Calculated properties

With DFT (PBE), we obtain for the fluorite-type cobalt disilicide(1 1 1) surface (6.2 Å film) a DOS within ~0.2 eV of E$_F$ of 0.588 states/eV per atom. Experiment gives BeO (P63mc) an electron affinity of 1.5 eV. Calculations on the wurtzite beryllium monoxide(10$\bar{1}$0) surface (P6$_3$mc) (9.3 Å film) with DFT (PBEsol) yield an electron affinity (EA) of 1.36 eV. Calculations on Ga substituting for Cu in CuZnSe$_2$ (R3m) (1 in 7) with SCAN yield a DOS within ~0.4 eV of E$_F$ of 0.426 states/eV per atom. Experiment gives CaBr2 (Pnnm) a formation enthalpy of -682.8 kJ/mol, or -2.359 eV/atom. Calculations on rutile-type calcium dibromide (P4$_2$/mnm) with DFT (PBEsol) yield a formation enthalpy of -2.30 eV/atom. With PET-OMat-S (machine-learned potential), we obtain for ZnCdSn$_2$As$_2$P$_2$ (P1) a Voigt–Reuss–Hill shear modulus of 29.07 GPa, a Hill-averaged Young's modulus of 73.63 GPa, a highest Γ-point phonon frequency of the simulation cell of 313.3 1/cm, a mixing enthalpy with respect to Cc ZnSnAsP and Cc CdSnAsP of 6.392 meV atom⁻¹, a Hill-averaged Poisson ratio of 0.267 and a polycrystalline longitudinal sound velocity of 4.291 km/s. Calculations on the (001) surface of Mn2Ru3 (Immm) (13.3 Å film) with DFT (PBE) (remark: not the ground state) yield a DOS within ~0.2 eV of E$_F$ of 1.304 states/eV per atom, an electron spin polarization in an energy window around E$_F$ of 15.90 % and a largest local spin magnetic moment μ$_{spin}$ of 2.082 μ_B. With PBE+D3(BJ), we obtain for InSbSTe$_2$ (R3m) (remark: doubtful: the gap is so narrow that the bands may be crossed or inverted) a calculated minimum direct energy gap of 0.871 eV. Calculations on the stannic sulfide(0 0 1) surface (Fd$\bar{3}$m) (10.6 Å film) with PW91 (remark: doubtful: it includes the strain energy of another functional's geometry) yield a γ$_{surf}$ of 0.30 J m-2. Calculations on a neutral Se-site vacancy in 2H-tungsten(IV) selenide (P6$_3$/mmc) (24-atom cell, W-rich) with PET-OMat-S+D3(BJ) (machine-learned potential) yield a formation energy E$_f$ of 2.59 eV. Calculations on hafnium zirconate (P$\bar{4}$m2) with LAK yield a calculated largest spacing between adjacent energy levels near the Fermi level of 4.932 eV and a calculated highest occupied to lowest unoccupied eigenvalue gap of 4.932 eV. Calculations on SnSiO$_4$ (Cmmm) with DFT-LDA yield a calculated minimum direct energy gap of 2.107 eV. Calculations on a neutral Pt interstitial in PtPdTe4 (P2/m) (24-atom cell, from the pure elements) with DFT (PBEsol) yield a formation energy E$_f$ of 0.25 eV. Calculations on a sheet of r-BN (R3m) (2 layers) with rev-vdW-DF2 yield an energy of cleavage of 0.38 J m-2. Calculations on a sheet of FeIBr with DFT (PBEsol) (remark: doubtful) yield an E$_{vac}$ − E$_F$ of 4.75 eV. Calculations on tetragonal molybdenum(IV) oxide with DFT (PBEsol) yield a largest local spin magnetic moment μ$_{spin}$ of 1.756 μ_B. Calculations on the MgBeO$_2$(11$\bar{2}$0) surface (P3m1) (13.5 Å film) with HSE06@PBE yield a calculated minimum direct energy gap of 5.039 eV. Experimentally, the (111) surface of Cu2O (Pn-3m) has an ionisation energy of 5.78 eV ((111) face, 90 K, 6 eV laser photoemission). With DFT (PBEsol), we obtain for the (1 1 1) face of cuprite (red copper oxide) (12.2 Å film) an IP of 4.83 eV. Calculations on the (100) surface of PdPtS2 (P2/m) (9.2 Å film) with DFT (PBE) yield an electron affinity (EA) of 5.24 eV. Calculations on In$_2$Al$_5$AsSbP$_5$ (Cm) with DFT (PBEsol) yield a harmonic average of the effective mass of holes over crystal directions of 0.366 m_e and a mixing enthalpy with respect to P1 In$_2$Al$_5$AsSb$_6$ and P1 In$_2$Al$_5$AsP$_6$ of 19.30 meV atom⁻¹. With DFT (PBEsol), we obtain for the (110) surface of SnGe (F-43m) (6.5 Å film, hydrogen-capped) a film thickness t between the outermost non-hydrogen atom centers of 4.242 Å and a minimum pair distance r$_{min}$ (H atoms omitted) of 2.621 Å. As measured, GaN (P63mc) has an electron affinity of 4.1 eV. With DFT (PBE), we obtain for the zincblende gallium mononitride(1 1 0) surface (F$\bar{4}$3m) (9.6 Å film) an electron affinity (EA) of 4.29 eV. Measurements on Ga2O3 (C2/m) find an electron affinity of 4 eV. With r2SCAN meta-GGA, we obtain for the corundum-type gallium sesquioxide(0001) surface (9.0 Å film) an electron affinity (EA) of 3.54 eV. With MACE-MPA-0 (machine-learned potential), we obtain for a sheet of WTiTe$_3$Se an E$_{mix}$ (reference: WTiTe$_4$ and WTiSe$_4$ sheets of the same type) of -10.53 meV atom⁻¹. With PET-MAD-S 1.6 (machine-learned potential), we obtain for CuPt-ordered In$_2$AsSb a formation enthalpy of -0.28 eV/atom. Calculations on a sheet of WSSe (Imm2) (1 layer) with rev-vdW-DF2 yield a harmonic average of the effective mass of holes over crystal directions of 0.436 m_e. With PET-MAD-S 1.6+D3(BJ) (machine-learned potential), we obtain for Cs2NbSbW2O12 (C2/m, no. 12) a Voigt–Reuss–Hill shear modulus of 84.89 GPa, a Hill-averaged Young's modulus of 206.3 GPa, a highest Γ-point phonon frequency of the simulation cell of 918.8 1/cm, a Hill-averaged Poisson ratio of 0.215, a polycrystalline longitudinal sound velocity of 6.111 km/s and a polycrystalline transverse sound velocity of 3.682 km/s. Calculations on a sheet of HfZrS$_3$Te with HSE06 hybrid DFT (remark: doubtful) yield an IP of 5.39 eV. With LDA (VWN), we obtain for WMoSe2S2 (P3m1) (remark: doubtful: it includes the strain energy of another functional's geometry) a mixing enthalpy with respect to P$\bar{6}$m2 WMoSe$_4$ and P$\bar{6}$m2 WMoS$_4$ of 4.364 meV atom⁻¹. Calculations on a neutral Ca-site vacancy in cesium calcium tribromide (P6$_3$/mmc) (30-atom cell) with HSE06 hybrid DFT (remark: doubtful: the cell's symmetry or starting geometry may have kept it from a lower structure) yield a calculated largest spacing between adjacent energy levels near the Fermi level of 4.751 eV, a calculated highest occupied to lowest unoccupied eigenvalue gap of 0.314 eV and a largest local spin magnetic moment μ$_{spin}$ of 0.241 μ_B. With DFT (PBE), we obtain for the pseudobrookite magnesium dititanate(0 0 1) surface (5.0 Å film) (remark: doubtful: it includes the strain energy of another functional's geometry) a γ$_{surf}$ of 1.10 J m-2. Calculations on Ca$_3$MgCl$_8$ (C2/m) with PBE+D3 (remark: doubtful: it includes the strain energy of another functional's geometry) yield a formation enthalpy of -2.35 eV/atom. Calculations on the GaAl$_2$AsSb$_2$(11$\bar{2}$0) surface (P3m1) (8.6 Å film) with DFT (PBE) yield an IP of 4.87 eV.